First-principles data

Crystal & Space group & Case & Method & Remark & Result & measured \\
\hline
MgZn2HgSSe3 & Pm & - & PBEsol & - & electron effective mass 0.08 mₑ & - \\
monoclinic In$_{2}$AlN$_{2}$P & #6 & Si substitutional on P (next to 4 In), 1 out of 4 & LDA & doubtful: it includes the strain energy of another functional's geometry & ΔE$_{sub}$ 1.45 eV & - \\
rhombohedral FeCo$_{3}$PtNi$_{3}$ & #166 & Mn substitutional on Fe, 1 out of 4 & r2SCAN & - & ΔE$_{sub}$ -0.22 eV & - \\
Mg2HfSnO6 & R3 & V substituting for Hf, 1 in 4 & WC & - & calculated largest eigenvalue gap in the neighborhood of the Fermi level 2.405 eV; calculated gap between the highest occupied and lowest unoccupied levels 0.000 eV & - \\
orthorhombic Cd$_{5}$STe$_{4}$(100) surface & #44 & 6.7 Å thick film & PBEsol & - & ionization energy 5.37 eV & - \\
h-WO$_{3}$ & #191 & - & revTPSS & - & calculated largest eigenvalue gap in the neighborhood of the Fermi level 0.655 eV; calculated gap between the highest occupied and lowest unoccupied levels 0.655 eV & WO3 (hexagonal, P6/mmm): band gap = 2.74 eV (nanostructure, UV-vis diffuse reflectance) \\
cubic Fr$_{2}$KFeF$_{6}$ & #225 & - & HSE06 & - & calculated largest eigenvalue gap in the neighborhood of the Fermi level 5.197 eV; calculated gap between the highest occupied and lowest unoccupied levels 5.197 eV; maximum atom-resolved spin moment 4.346 μB & - \\
tetragonal Zr$_{4}$Ag(101) surface & #139 & 9.4 Å thick film & HSE06 & - & E$_{vac}$ − E$_{F}$ 3.31 eV & - \\
orthorhombic SrSn$_{2}$Te$_{3}$(110) surface & #26 & 8.0 Å thick film & r2SCAN+rVV10 & - & ionization energy 4.58 eV & - \\
hexagonal KZnP & #194 & - & HSE06 & - & mean atomic volume 24.7 Å³ per atom & volume = 24.48 Å³/atom (diffraction) \\
monoclinic Zn$_{7}$S$_{6}$Se & #8 & neutral S self-interstitial, simulation box of 28 atoms & r2SCAN & - & calculated largest eigenvalue gap in the neighborhood of the Fermi level 2.202 eV; calculated gap between the highest occupied and lowest unoccupied levels 2.202 eV & - \\
monoclinic Ca$_{3}$MgPd$_{8}$ & #8 & neutral Pd monovacancy (site 4 of 4), vs. pure elements, 36 atoms/cell & HSE06 & doubtful: it includes the strain energy of another functional's geometry & formation enthalpy 1.64 eV & - \\
tetragonal Ti$_{2}$FeIr$_{2}$PdAl$_{2}$ & #115 & In substitutional on Ir (8-fold site), 1 out of 8 & rev-vdW-DF2 & doubtful: it includes the strain energy of another functional's geometry & ΔE$_{sub}$ 3.35 eV & - \\
triclinic Y$_{3}$GaSe$_{4}$S$_{2}$ & #1 & - & r2SCAN & doubtful & electron effective mass 0.79 mₑ & - \\
ordered In$_{0.25}$Ga$_{0.25}$Al$_{0.5}$P$_{0.5}$Sb$_{0.5}$ & Cm, #8 & - & PBEsol & - & mean atomic volume 25.6 Å³ per atom & - \\
cubic Ta$_{2}$CrRu & #225 & Mn substitutional on Ru, 1 out of 8 & TM & doubtful: it includes the strain energy of another functional's geometry & ΔE$_{sub}$ 0.31 eV & - \\